Computed values

compound & symmetry & method & remark & result & observed \\
\hline
C4 Hf1 Si2 Ta1 & P3m1 & r²SCAN & - & lowest q = 0 optical phonon frequency ν$_{opt}$ (minus sign if imaginary) 56.86 cm-1 & - \\
Ca$_{2}$ZnO$_{3}$ (calcium zinc oxide) & P-3m1 & PBEsol & - & Debye temperature from elastic constants 469.5 K & - \\
ilmenite TiFeO$_{3}$ & R-3 & PBEsol & without LO-TO splitting & maximum zone-center phonon frequency (no LO-TO splitting) 615 cm-1 & highest zone-centre phonon 681.7 cm⁻¹ (ilmenite, 300 K, Raman spectroscopy) \\
HfTi$_{3}$N$_{2}$ (hafnium titanium nitride) & Amm2 & LDA & - & theoretical band gap 0.00 eV & - \\